When monoclinic AlAuS3 (Cc) is calculated with DFT (PBEsol) (remark: doubtful: the gap is so narrow that the bands may be crossed or inverted), the calculated minimum vertical band gap is 0.494 eV.
When monoclinic TaYLi4O6 (C2) (uniaxial strain ∥ [100]: +1.6%) is calculated with DFT (PBE), the calculated minimum vertical band gap is 4.096 eV.
When orthorhombic ZnSn3O4 (Pmm2) is calculated with DFT-LDA, the calculated minimum vertical band gap is 1.700 eV.
When trigonal Ga2CS (P3m1) (ε_biax = +1% in the (0001) plane) is calculated with HSE06@PBE, the calculated minimum vertical band gap is 1.828 eV.
When Mo2Se3Te (P3m1) (+1.6% biaxial strain in the (0001) plane) is calculated with DFT-LDA, the calculated minimum vertical band gap is 0.951 eV. When Mo2Se3Te (alloy, P63/mmc) is measured, the optical gap is 1.42 eV (1 layer, photoluminescence peak).
When BN (F-43m) is calculated with DFT (PBE), the calculated minimum vertical band gap is 8.778 eV. In experiments on BN (hexagonal (layered), P63/mmc), the smallest direct gap is 6.42 eV (film, 300 K, photocurrent excitation spectroscopy).
We ran HSE06@PBE on Al3PAs2 (P3m1) (+0.5% biaxial strain in the (11-20) plane) and found that its calculated minimum vertical band gap is 2.675 eV.
We ran PBE0@PBE on trigonal ordered Ge0.25Si0.75 (P3m1) (+2.4% (0001) biaxial strain, out-of-plane dimension fixed) and found that its calculated minimum vertical band gap is 1.405 eV.
We ran r2SCAN meta-GGA on HfZr3S8 (Amm2) and found that its calculated minimum vertical band gap is 1.264 eV.
We ran DFT (PBE) on monoclinic CdZn4MgTe6 (C2) and found that its calculated minimum vertical band gap is 1.316 eV.
When tetragonal WSe3 (P4/nmm) is calculated with MS2 (remark: doubtful: the gap is so narrow that the bands may be crossed or inverted), the calculated minimum vertical band gap is 0.487 eV.
When a 2D sheet of ordered In0.5Ga0.5Se is calculated with DFT-LDA, the calculated minimum vertical band gap is 1.909 eV.
When rhombohedral SnZnO3 (R3c) is calculated with HSE06@PBE, the calculated minimum vertical band gap is 2.764 eV. Measurements on it find a band gap of 3.4 eV.
We ran B3LYP on rhombohedral Ge2ZrSnO6 (R3m) (+2% (10-10) biaxial strain, out-of-plane dimension fixed) and found that its calculated minimum vertical band gap is 4.186 eV.
We ran PBE+D3(BJ) on orthorhombic Sr2Si (Pnma) (+1.5% biaxial strain in the (010) plane) and found that its calculated minimum vertical band gap is 0.304 eV.
When orthorhombic ordered Ge0.5Si0.5O2 (Cmmm) (uniaxial strain ∥ [100]: -2.4%) is calculated with GW (G0W0@PBE), the calculated minimum vertical band gap is 5.216 eV.
When monoclinic SeS2 (C2) (ε_biax = +1% in the (010) plane) is calculated with GW (G0W0@PBE), the calculated minimum vertical band gap is 2.247 eV.
When monoclinic Zn4Pb7BaS12 (Pm) is calculated with HSE06@PBE, the calculated minimum vertical band gap is 2.148 eV.
We ran HSE06 hybrid DFT on tetragonal TiLaKO4 (P4/nmm) (ε_biax = +2% in the (001) plane) and found that its calculated minimum vertical band gap is 4.143 eV. As measured, unstrained TiLaKO4 (P4/nmm) has a band gap of 4.09 eV (powder).
When trigonal S (P3_121) (ε_biax = +0.8% in the (11-20) plane) is calculated with DFT-LDA, the calculated minimum vertical band gap is 1.910 eV.
We ran DFT-LDA on tetragonal SnBaF4 (P4/nmm) (uniaxial strain ∥ [110]: +3%) and found that its calculated minimum vertical band gap is 3.298 eV.
When β-SnSe is calculated with DFT-LDA, the calculated minimum vertical band gap is 0.238 eV. As measured, SnSe (Pnma) has a smallest direct gap of 1.3 eV.
When trigonal Al2Ga3InN6 (P3m1) (ε_biax = -1.5% in the (0001) plane) is calculated with HSE06@PBE, the calculated minimum vertical band gap is 2.132 eV.
We ran PBE0 on trigonal ordered HgS0.5Se0.5 (P3m1) (uniaxial strain ∥ [0001]: -1%) and found that its calculated minimum vertical band gap is 0.517 eV.
We ran DFT-LDA on a 2D sheet of ZrPtS4 and found that its calculated minimum vertical band gap is 1.072 eV.
We ran HSE06@PBE on tetragonal LiK3Cs2O2Te (P-4m2) and found that its calculated minimum vertical band gap is 1.978 eV.
We ran DFT-LDA on monoclinic SnGe2O6 (C2/c) (ε_biax = +0.5% in the (001) plane) and found that its calculated minimum vertical band gap is 2.231 eV.
When trigonal ordered In0.375Ga0.625Se0.75S0.25 (P3m1) (+2% (0001) biaxial strain, out-of-plane dimension fixed) is calculated with HSE06@PBE, the calculated minimum vertical band gap is 1.123 eV.
We ran GW (G0W0@PBE) on tetragonal InBP2 (P-4m2) and found that its calculated minimum vertical band gap is 1.033 eV.
We ran r2SCAN meta-GGA on tetragonal Hf2YKO6 (P4/mmm) (in the unit cell of KLaHf2O6) and found that its calculated minimum vertical band gap is 3.979 eV.
When cubic YBO3 (Pm-3m) is calculated with HSE06@PBE, the calculated minimum vertical band gap is 5.497 eV.
We ran PBE+D3(BJ) on HgMg2S2Se (P3m1) and found that its calculated minimum vertical band gap is 1.044 eV.